A sheet of hexagonal NbSe2 in P6_3/mmc (4 layers) was studied in optB88-vdW, where its E_vac − E_F equals 5.7 eV. When NbSe2 (P63/mmc) is measured, the work function is 5.9 eV.